[MACE-MPA-0 (machine-learned potential)] Ba2NiAg3Si2 (space group P3m1): bulk elastic modulus = 50 GPa
[RPA@PBEsol] MnCoGa (space group I4mm) (remark: doubtful: it includes the strain energy of another functional's geometry): ΔE_f = -0.15 eV/atom
[DFT (PBEsol)] HfCoSi (space group Pnma): average volume per atom = 14.0 Å3/atom
[DFT (r2SCAN)] CdBiAsO5 (space group P-1), -1.5% equibiaxial strain in (001): ΔE vs. the undeformed cell = 2.795 meV/atom, direction-averaged in-plane stress σ_ip (positive for tension) = -1.834 GPa
[DFT (r2SCAN)] Zr2NiGeSi (space group C2/m), +1.2% biaxial strain in the (001) plane: lattice parameter a = 10.00 Å, b = 3.954 Å, unit cell dimension c = 9.554 Å, density = 6.839 g/cc, mean nearest-neighbour distance = 2.506 Å, distance from nickel to the closest atom in its first coordination shell = 2.292 Å
[rev-vdW-DF2] SnGeO3 (space group R-3), +2% [11-20] uniaxial strain: directionally averaged hole effective mass (harmonic mean) = 0.614 m0, ΔE vs. the undeformed cell = 2.804 meV/atom, uniaxial normal stress (compression negative) = 3.120 GPa
[DD-r2SCANH] cinnabar (HgS) (space group P3221), at 1.5 GPa: computed smallest valence-to-conduction band gap at the same k-point = 2.275 eV [experimental value: HgS (P3221) at ambient pressure: band gap 2.27 eV (roughly, an optical gap, at an unstated temperature)]
[r2SCAN-L] Zr4In2AlGa (space group Cmmm): density of states N(E) averaged over approximately E_F ± 0.4 eV = 0.652 states/eV per atom
[N12] AgZn5 (space group Cmmm), -1.2% equibiaxial strain in (001): density of states N(E) averaged over approximately E_F ± 0.2 eV = 0.301 states/eV per atom
[vdW-DF-C09] Ti3MoAl2 (space group P-3m1), -0.75% [0001] uniaxial strain (remark: doubtful: the average over energy may be far from the value at the Fermi level itself, and can even change the other way): density of states N(E) averaged over approximately E_F ± 0.2 eV = 0.451 states/eV per atom
[SCAN+rVV10] Al5Ga2P6As (space group R3m), at 4 GPa: computed VBM–CBM gap = 1.49 eV
[DFT (PBEsol)] FePdSb (space group P4/nmm) (remark: doubtful: two programs disagree under PBEsol): spin polarisation near the Fermi level = -29.57 %
[DFT (r2SCAN)] Sr2MgHg3 (space group Cm), on the lattice of Sr2MgIn3: mean nearest-neighbour distance = 3.088 Å, mean distance d_avg of the 10 nearest atoms from the Hg site = 3.386 Å
[DFT (r2SCAN)] V2MoO8 (space group Cmm2): directionally averaged hole effective mass (harmonic mean) = 1.941 m0, median photon energy of the optical transitions = 4.804 eV
[DFT-LDA] krypton (space group R-3m), external pressure of 8 GPa (remark: doubtful: it includes the strain energy of another functional's geometry): enthalpy difference with respect to fcc = -0.040 meV/atom
[DFT (PBEsol)] B2 TiAu (space group Pm-3m), external pressure of 7.5 GPa: computed VBM–CBM gap = 0.00 eV
[r2SCAN+D3(BJ)] C15H10O2 (space group P-1): average volume per atom = 9.2 Å3/atom [experimental value: volume 9.78 Å³/atom (296 K, diffraction)]
[DFT (PBEsol)] L12 Ni3Fe (space group Pm-3m), +4.5% equibiaxial strain in (111), other strain components zero (remark: doubtful): average Fermi velocity = 3.059 10⁵ m/s
[DD-r2SCANH] tetradymite-type Bi2Te2Se (space group R-3m), +1.5% [1-100] uniaxial strain: computed VBM–CBM gap = 0.57 eV [experimental value: unstrained Bi2Te2Se (kawazulite, rhombohedral tetradymite-type, R-3m): band gap 0.3 eV (single crystal, 295 K, infrared reflectance with Kramers-Kronig analysis)]
[DFT (PBEsol)] Sr2Pt4SnGeSi2 (space group P-4m2): average volume per atom = 19.4 Å3/atom
[AM05] Co3Pd2Ge3 (space group P3m1): density of states N(E) averaged over approximately E_F ± 0.2 eV = 0.807 states/eV per atom, spin polarisation near the Fermi level = -12.68 %, largest local spin magnetic moment μ_spin = 1.165 μB
[SevenNet-0 (machine-learned potential)] Hf2RuGe (space group P2_1/m) (remark: without LO-TO splitting): maximum zone-center phonon frequency (no LO-TO splitting) = 213 cm⁻¹
[r2SCAN+D3(BJ)] AsS (space group Cmc21), at 4.5 GPa: density of states N(E) averaged over approximately E_F ± 0.4 eV = 0.324 states/eV per atom
[PBEsol+DMFT] Mo2ZnO4 (space group Fd-3m), +1.5% [110] uniaxial strain: maximum PM-phase persistent d-shell moment = 0.521 μB, maximum instantaneous local moment of a d shell = 1.809 μB, quasiparticle mass enhancement factor m*/m_b = 1.540
[PBEsol+D3(BJ)] Rb3KNa2Li2Te4 (space group Fmm2) (remark: doubtful: it includes the strain energy of another functional's geometry): ΔE_f = -1.10 eV/atom
[DFT (r2SCAN)] hexagonal close-packed lutetium, -0.75% [11-20] uniaxial strain: unit cell dimension c = 5.457 Å, density = 10.06 g/cc, mean nearest-neighbour distance = 3.394 Å, distance from lutetium to the closest atom in its first coordination shell = 3.394 Å, distance from lutetium to the furthest atom in its first coordination sphere = 3.505 Å, average lateral strain = 0.170 % [experimental value: unstrained Lu (P63/mmc): density 9.85 g/cm³ (at STP); unstrained Lu (hcp, P63/mmc): a = 3.5, c = 5.56 Å (298 K)]
[PET-OMat-S (machine-learned potential)] In4Al2NAs5 (space group P3m1), -3% equibiaxial strain in (0001), other strain components zero: ΔE vs. the undeformed cell = 20.19 meV/atom, direction-averaged in-plane stress σ_ip (positive for tension) = -4.573 GPa
[BLYP] AgCu5 (space group P-62m): C33 = 206.1 GPa, C44 = 32.69 GPa, ν_VRH = 0.378, longitudinal wave velocity of the polycrystalline aggregate = 4.372 km/s, polycrystalline transverse sound velocity = 1.934 km/s, Debye temperature (elastic) = 273.0 K
[hybrid DFT (HSE06)] AgHg2GaS2Se2 (space group Cm): mean distance d_avg of the 4 nearest atoms from the Hg site = 2.648 Å
[PBEsol+DMFT] RuCoPbO6 (space group P312), [0001] axis strained by -2.25%, remaining dimensions unchanged: maximum PM-phase persistent d-shell moment = 1.365 μB, maximum instantaneous local moment of a d shell = 2.079 μB
[rVV10] TaW2S2Se4 (space group P3m1), at 1 GPa: density of states N(E) averaged over approximately E_F ± 0.2 eV = 0.342 states/eV per atom
[vdW-DF2] Mg2NiGaO6 (space group R3): computed VBM–CBM gap = 0.00 eV